First-principles data

V₃NbHf₂N₆ in P3m1, on the lattice of Cr3NbHf2N6 by DFT (r2SCAN) → avg. NN distance rNN 2.140 Å, mean V-site bond distance (CN = 6) 2.136 Å
Zn₂CrS₄ in I4̄2m by DFT (LDA) → theoretical energy band gap 0.35 eV
MgGa₂SnO₆ in R3 by RPA@r2SCAN → heat of formation -2.24 eV atom⁻¹
SiBr3 in R-3, on the lattice of SiI3 by vdW-DF2 → hole effective mass mh* harmonically averaged over directions 2.836 m_0, GH 1.38 GPa, Young's modulus (Voigt–Reuss–Hill average) 2.52 GPa, elastic stiffness coefficient c11 2.01 GPa, elastic stiffness coefficient c12 -0.94 GPa
Ba₂CaNAs in P4/mmm by TASK → theoretical Eg^dir 0.687 eV
C₂H₁₂F₆N₆Ti in C2/m, -1.2% biaxial strain in the (001) plane by r2SCAN+rVV10 → theoretical Eg^dir 3.067 eV
Pb6STe5 in C2/m, +2% biaxial strain in the (010) plane, other dimensions held by DFT (PBEsol) → electron effective mass 0.13 m_0
Pd₂NiSb₄ in R3̄m by DFT (PBEsol) → volume per atom 20.6 A^3/atom
CuPt-ordered GaP₀.₅As₀.₅ in R3m, at 1 GPa by CHGNet 0.3.0 (machine-learned potential) → frequency of the lowest Γ-point optical mode (negative values denote imaginary frequencies) 52.55 cm⁻¹
CaPd₄O₈ in R3̄m by PET-OMat-S (machine-learned potential) → bulk modulus B0 80 GPa
Co₅Ni₂Si₂Ge₂ in P3m1 by DFT (LDA) → electronic DOS in a window of about ±0.4 eV centered on the Fermi energy 0.916 states/eV per atom, spin polarization around the Fermi energy -8.10 %, largest atomic spin magnetic moment 0.257 μB
CaCu₂Te₂ in P3̄m1 by DFT (PBEsol) (remark: without LO-TO splitting) → top zone-centre optical mode 193 cm⁻¹
CaAg₂GeS₄ in I4̄2m by vdW-DF3-opt1 (remark: doubtful: it includes the strain energy of another functional's geometry) → heat of formation -0.78 eV atom⁻¹
germanium(IV) selenide in Pa3̄ by r2SCAN+rVV10 → density 5.146 g/cc, avg. NN distance rNN 2.528 Å, lattice parameter along the a axis 6.677 Å, minimum nearest-neighbour distance for Ge 2.824 Å [measured: GeSe2 (layered, α-GeS2 type, P21/c): density = 4.39 g/cm³]
zinc(II) oxide in P3m1 by rMS-RPBEl → onset energy of strong light absorption (abs. coeff. 10/μm) 2.644 eV, optical reflectance for 589 nm light 13.46 %, refractive index at 589 nm 2.069, Im(ñ) at 589 nm 0.381, refractive index at 193 nm 2.044, Im(ñ) at 193 nm 0.572 [measured: ZnO (zincite, P63mc): refractive index = 2.013 (at 589 nm)]
EuCa₆ in R3̄, +2.4% biaxial strain in the (0001) plane, other dimensions held by DFT (PBEsol) → net spin moment 1.10 μB/atom
TiB₁₂ in Fm3̄m by LAK → electronic DOS in a window of about ±0.4 eV centered on the Fermi energy 0.136 states/eV per atom
Rh₅MgAl₄ in P4/mmm by BEEF-vdW → electronic DOS in a window of about ±0.2 eV centered on the Fermi energy 0.185 states/eV per atom
Cu₂Al₃ in P3̄m1, -0.8% biaxial strain in the (10-10) plane by PET-OMat-S (machine-learned potential) → volume per atom 14.8 A^3/atom
BaSrSbBr in R3m by SevenNet-0 (machine-learned potential) → GH 9.08 GPa, Young's modulus (Voigt–Reuss–Hill average) 24.15 GPa, elastic stiffness coefficient c11 43.28 GPa, elastic stiffness coefficient c12 20.48 GPa, elastic stiffness coefficient c13 17.06 GPa, elastic stiffness coefficient c33 25.87 GPa
Pb₅SnSe₃S₃ in P4/mmm by PET-MAD-S 1.6 (machine-learned potential) → bulk modulus B0 52 GPa
Ta₆Sn₂As in P6̄2m by DFT (PBEsol) → electronic DOS in a window of about ±0.2 eV centered on the Fermi energy 0.819 states/eV per atom, GH 67.29 GPa, Young's modulus (Voigt–Reuss–Hill average) 180.0 GPa, elastic stiffness coefficient c11 278.6 GPa, elastic stiffness coefficient c12 160.2 GPa, elastic stiffness coefficient c13 129.6 GPa
TiNbSi₄ in C2/m, -1.5% biaxial strain in the (001) plane by BLYP → electronic DOS in a window of about ±0.4 eV centered on the Fermi energy 0.406 states/eV per atom
ordered HfSn₀.₅Si₀.₅O₄ in P2/m by DD-RSH-CAM → theoretical Eg^dir 5.298 eV
MgCdS2 in P4/mmm, at 3 GPa by r2SCAN0 → theoretical energy band gap 2.26 eV
Co₂Pt₂Cu₃ in C2/m by DFT (PBEsol) → net spin moment 0.54 μB/atom
monoclinic iron orthoniobate in P2/c, +2% biaxial strain in the (001) plane by DFT (r2SCAN) → volume per atom 11.1 A^3/atom [measured: unstrained FeNbO4 (P2/c): volume = 10.82 Å³/atom (diffraction)]
Ti₄PdCu in I422 by optB88-vdW (remark: doubtful: it includes the strain energy of another functional's geometry) → heat of formation -0.16 eV atom⁻¹
TiCuB in R3̄m by LAK → electronic DOS in a window of about ±0.2 eV centered on the Fermi energy 0.517 states/eV per atom
CaAgZnSi₂ in C2 by AM05 → electronic DOS in a window of about ±0.4 eV centered on the Fermi energy 0.215 states/eV per atom
Ba₂SnIn in Cm, -1.5% uniaxial strain along [100] by DFT (PBEsol) (remark: doubtful: it relaxed to a cell whose proportions differ from the given one's by over 8%) → electronic DOS in a window of about ±0.2 eV centered on the Fermi energy 0.755 states/eV per atom, average Fermi velocity 3.313 10⁵ m/s, strain energy Es 1.091 meV/atom, longitudinal stress in uniaxial tension (+) or compression (−) -0.492 GPa
Ir₃Ni₃Ge₂Si₂ in Cm by DFT (LDA) → electronic DOS in a window of about ±0.2 eV centered on the Fermi energy 0.594 states/eV per atom